Compound & Symmetry & experiment & Method & Bulk modulus K [GPa] \\
\hline
Ag$_{2}$CdSnTe$_{2}$Se$_{2}$ & C2 & - & r2SCAN+rVV10 & 46 \\
NbMnPd6 & P4/mmm & - & r2SCAN & 178 \\
3C-SiC & F-43m & bulk modulus = 225 GPa (cubic) & r2SCAN & 227 \\
Bi2Ga4O9 & Pbam & bulk modulus = 102 GPa (synchrotron powder XRD in diamond anvil cell) & r2SCAN & 104 \\
ScPt2In2 & P-3m1 & - & r2SCAN & 127 \\
Sc$_{4}$BS$_{3}$ & Cmmm & - & r2SCAN+rVV10 & 107 \\
CdGa$_{2}$SnN$_{4}$ (cadmium gallium tin nitride) & I$\bar{4}$2m & - & r2SCAN & 163 \\
Sr3Ti2O6 & I4/mmm & - & r2SCAN & 127 \\
MnP-type ZrTe & Pnma & - & r2SCAN & 91 \\
Zr$_{3}$TaN$_{4}$ (zirconium tantalum nitride) & R$\bar{3}$m & - & r2SCAN & 283 \\
TaNiTe2 & Pmna & - & r2SCAN+rVV10 & 46 \\
LiZr$_{2}$N$_{3}$ (lithium zirconium nitride) & Immm & - & r2SCAN & 189 \\